DFT results

Ga3AlPSb3 (Cm), -2% biaxial strain in the (010) plane by r²SCAN+D4 -> mean atomic volume 25.6 A^3/atom
GeSb2Se4 (R-3m) by rVV10 -> mean atomic volume 26.9 A^3/atom
D019 WCo3, -1% uniaxial strain along [0001] by PET-OMat-S (machine-learned potential) -> mean atomic volume 11.5 A^3/atom [measured: unstrained WCo3 (P63/mmc): volume = 11.69 Å³/atom (diffraction)]
Mg2Ir3Zn3 (Amm2) by PET-MAD-S 1.6 (machine-learned potential) -> mean atomic volume 14.8 A^3/atom
HfZr2GeC4 (P3m1) by PET-OMAD-S (machine-learned potential) -> mean atomic volume 15.0 A^3/atom
Ca6Pb2NF (Fm-3m) by mBEEF -> mean atomic volume 24.6 A^3/atom
InGa2Sb2As (Imm2) by PBEsol -> mean atomic volume 28.4 A^3/atom
In3GaAl3Sb7 (R3m) by PET-MAD-S 1.6 (machine-learned potential) -> mean atomic volume 31.7 A^3/atom
Zr3Ag (Pm-3n) by r2SCAN -> mean atomic volume 21.4 A^3/atom [measured: Zr3Ag (P4/mmm): volume = 20.78 Å³/atom (diffraction)]
YMgRh2Ge2 (P-3m1) by BEEF-vdW -> mean atomic volume 17.8 A^3/atom
NiCuZnAl (P4mm) by PET-OMat-S (machine-learned potential) -> mean atomic volume 12.5 A^3/atom
MgB2GeN4 (I-42m) by CHGNet 0.3.0 (machine-learned potential) -> mean atomic volume 8.6 A^3/atom
CaCuO2 (P4/mmm), +0.8% biaxial strain in the (110) plane by PBEsol -> mean atomic volume 11.6 A^3/atom
NiAs-type CrSe (P63/mmc) by BEEF-vdW (remark: not the ground state) -> mean atomic volume 19.9 A^3/atom [measured: volume = 17.97 Å³/atom (diffraction)]
gray tin (tin) by MS1 -> mean atomic volume 35.2 A^3/atom [measured: volume = 34.19 Å³/atom (diffraction)]
Cs5CuSbAs (R3m) by LDA -> mean atomic volume 37.4 A^3/atom
MgHfPd2 (Fm-3m), +3% biaxial strain in the (111) plane by PBEsol -> mean atomic volume 17.3 A^3/atom
CsO2Cl (Cmcm) by PBEsol -> mean atomic volume 22.8 A^3/atom
Hf2MoPd (Fm-3m) by PBEsol -> mean atomic volume 17.4 A^3/atom
Y2PdCd (P4/mmm) by LDA -> mean atomic volume 22.0 A^3/atom
alpha-NaFeO2-type SrHfN2 by LDA -> mean atomic volume 13.7 A^3/atom
YIn2BiSeS3 (Pm) by r²SCAN+rVV10 -> mean atomic volume 26.6 A^3/atom
ZnGa2STe2Se (P1) by MS-B86bl -> mean atomic volume 27.5 A^3/atom
CdZn3Se2Te2 (R3m), +2.25% uniaxial strain along [11-20] by PBEsol -> mean atomic volume 26.7 A^3/atom
MgPb4Se5 (Immm) by r2SCAN -> mean atomic volume 27.8 A^3/atom
strontium diazenide (C2/c) by HSEsol -> mean atomic volume 14.7 A^3/atom
SnPb5C4Ge2 (P1) by PET-MAD-S 1.6 (machine-learned potential) -> mean atomic volume 22.0 A^3/atom
Ga3AlAs2Sb2 (P3m1), -3% biaxial strain in the (11-20) plane by PBEsol -> mean atomic volume 24.6 A^3/atom
RhPt3B4 (C222) by PBEsol (remark: doubtful: it relaxed to a cell whose proportions differ from the given one's by over 8%) -> mean atomic volume 13.4 A^3/atom
Y2NiCu (Amm2) by HSE06 -> mean atomic volume 21.0 A^3/atom
ordered Sn0.5Ge0.5 (C2/m) by PET-OMat-S (machine-learned potential) -> mean atomic volume 23.8 A^3/atom
Cu2Al3GaO8 (R-3m) by MACE-MPA-0 (machine-learned potential) -> mean atomic volume 10.0 A^3/atom